orthorhombic MgB2Si2 (space group Pnnm) by PBE -> ΔH_f 0.19 eV per atom
NiAgIn4 (space group I422), +1% biaxial strain in the (001) plane by PBE -> computed band gap E_g 0.00 eV
trigonal Ge5Si (space group P3m1) by MACE-MPA-0 (machine-learned potential) -> softest optical mode frequency at q = 0 (negative if unstable) 64.59 1/cm
orthorhombic As3N5 (space group Imm2) by PET-OMat-S (machine-learned potential) -> Hill-averaged shear modulus G_H 66.62 GPa, Hill Young's modulus E_H 157.1 GPa, Poisson's ratio (Hill) 0.179, longitudinal sound speed in the polycrystalline material 5.735 km/s, transverse sound velocity v_t of the polycrystalline aggregate 3.586 km/s, Debye temperature from elastic wave velocities 516.4 K
hexagonal EuYRu4Al6 (space group P6/mmm), shear strain of +2.25% between the [1-100] and [0001] directions by PET-OMat-S (machine-learned potential) -> strain energy 1.743 meV/atom, τ 1.414 GPa
tetragonal Sc3BN4 (space group I4/mmm) by rVV10 -> DOS within ~0.2 eV of E_F 0.030 states/eV per atom
LiSnO3 (space group P4mm) by r2SCAN -> mean atomic volume 13.2 Å^3/atom
tetragonal BaPdO2 (space group P4/mmm) by r2SCAN (remark: doubtful) -> DOS within ~0.4 eV of E_F 0.371 states/eV per atom
monoclinic Ca2Mg4AsBi3 (space group Cm) by PBE (remark: without LO-TO splitting) -> maximum zone-center phonon frequency (no LO-TO splitting) 273 1/cm
hexagonal GaB5N3P3 (space group P-6m2) by HSE06@PBE -> computed band gap E_g 0.96 eV
monoclinic ordered In0.5GaAl0.5O3 (space group Cm) by SevenNet-l3i5 (machine-learned potential) -> mean atomic volume 11.5 Å^3/atom
tetragonal RbScNiN2 (space group P-4m2) by PBEsol -> mean atomic volume 18.0 Å^3/atom
monoclinic MgZn5O6 (space group Cm), +0.8% isotropic strain within the (001) plane by vdW-DF-cx -> computed min. direct gap 1.265 eV
germanium by SevenNet-l3i5 (machine-learned potential) -> mean atomic volume 23.8 Å^3/atom; vs measured: volume = 22.64 Å³/atom (298 K, diffraction)
tetragonal Rh4V4Si6Ge (space group I4/mmm) by PBE -> cell length a 12.54 Å, c-axis length 5.282 Å
monoclinic ordered Si2.5Ge0.5N4 (space group Cc), -0.8% strain applied along the [100] axis by GFN1-xTB (tight binding) -> effective mass of electrons 1.07 m0
tetragonal Mg2HgSn2S5 (space group I4/mmm), using the Mg2PbSn2S5 cell parameters by PBE -> DOS within ~0.2 eV of E_F 0.204 states/eV per atom
tetragonal ordered Hf0.5Zr0.5GeO4 (space group I-4) by PBE (remark: doubtful) -> orientationally averaged effective hole mass (harmonic average) 1.416 m0
wurtzite boron phosphide (space group P63mc), external pressure of 7.5 GPa by r2SCAN -> softest optical mode frequency at q = 0 (negative if unstable) 222.0 1/cm, ⟨ε_∞⟩ 8.672; vs measured: BP (zinc-blende, F-43m) at ambient pressure: electronic permittivity = 8.2
ScSbSeTe2 (space group P21/m), -3% biaxial strain in the (001) plane by r2SCAN+D3(BJ) -> mean atomic volume 29.2 Å^3/atom
trigonal ordered Sn0.25Ge0.625Si0.125 (space group P3m1), -1.6% isotropic strain within the (0001) plane by PBEsol -> half-trace of the in-plane stress tensor (compression negative) -2.493 GPa
β′-molybdenum trioxide, -0.5% isotropic strain within the (001) plane by PBEsol -> computed band gap E_g 1.41 eV; vs measured: unstrained MoO3 (orthorhombic alpha-MoO3, Pnma): band gap = 3.2 eV
orthorhombic Al3PAs2 (space group Imm2) by HSE06+D4 -> computed min. direct gap 2.289 eV
Pb2ZrSnO6 (space group Fmm2) by PET-OMAD-S+D3(BJ) (machine-learned potential) -> total energy with respect to the Pmm2-ordered phase -14.00 meV/atom